DFT (r2SCAN) run on BaRuIrAs2 (I-4m2, No. 119) finished: ρ = 8.94 g/cc, decomposition energy ΔEd (compound minus competing phases) = -34 meV/atom, cohesive energy Ec = 5.06 eV/atom, D(EF) = 0.43 per eV per atom
r2SCAN+rVV10 run on Y2Se3 (Pnma, No. 62) finished: incompressibility = 74 GPa
hybrid DFT (HSE06) run on V2O5 (P4mm, No. 99), metal: Li, role: cathode, start: crystal finished: capacity for lithium uptake on discharge to 1.5 V = 442 mAh/g, relative volume change upon reaction with lithium down to 1.5 V = -3 %
r2SCAN+U run on La2NiGaO6 (C2/m) finished: ρ = 7.15 g/cc, decomposition energy ΔEd (compound minus competing phases) = 27 meV/atom
DFT (r2SCAN) run on HfNiAl (Imma, No. 74) finished: ρ = 9.71 g/cc, decomposition energy ΔEd (compound minus competing phases) = 95 meV/atom, cohesive energy Ec = 5.45 eV/atom, D(EF) = 0.69 per eV per atom
DFT (r2SCAN) run on CrNb10VAsTe15 (Pm, No. 6) finished: elastic shear modulus = 34 GPa, elastic modulus (E) = 85 GPa
DFT (r2SCAN) run on InTaO3 (C2/m, No. 12), (001) surface finished: IP = 5.22 eV
DFT (r2SCAN) run on MgTi3CN3 (Pm-3m, No. 221), (100) surface finished: specific surface energy = 1.47 J/m2
hybrid DFT (HSE06) run on Ca3O(CO4) (Pnma, No. 62) finished: computed direct gap Eg^dir = 6.66 eV
hybrid DFT (HSE06) run on Ga2GeTe2 (P-3m1, No. 164) finished: computed bandgap = 0.86 eV
DFT (r2SCAN) run on Sn6Sb4OTe (Cm, No. 8) finished: ΔEf = -0.14 eV/atom
DFT (r2SCAN) run on La3InHf5Se3S10 (C2/m, No. 12) finished: surface energy weighted by Wulff facet area fractions = 0.17 J/m2, area fraction of the dominant facet family in the Wulff shape = 83 %, flatness of the equilibrium crystal shape = 8.72, elongation of the Wulff polyhedron = 1.07, equilibrium crystal shape (ECS) sphericity Ψ = 0.46
r2SCAN+U run on Ca4Ni4CrO3(PO4)(P2O7)3 (P1, No. 1) finished: atomic volume = 11.5 A^3/atom
r2SCANh run on Sr2YTaO6 (Fm-3m, No. 225) finished: computed direct gap Eg^dir = 4.91 eV, ρ = 6.22 g/cc [experiment: Sr2YTaO6 (P21/c): band gap = 4.7 eV (powder, diffuse reflectance)]
r2SCAN+D4 run on Hf2ZrSe6 (P-31m, No. 162) finished: ΔEf = -1.56 eV/atom
hybrid DFT (HSE06) run on Ca9Si4O16(O2) (P21/c, No. 14) finished: computed direct gap Eg^dir = 4.31 eV, ρ = 2.85 g/cc, decomposition energy ΔEd (compound minus competing phases) = 62 meV/atom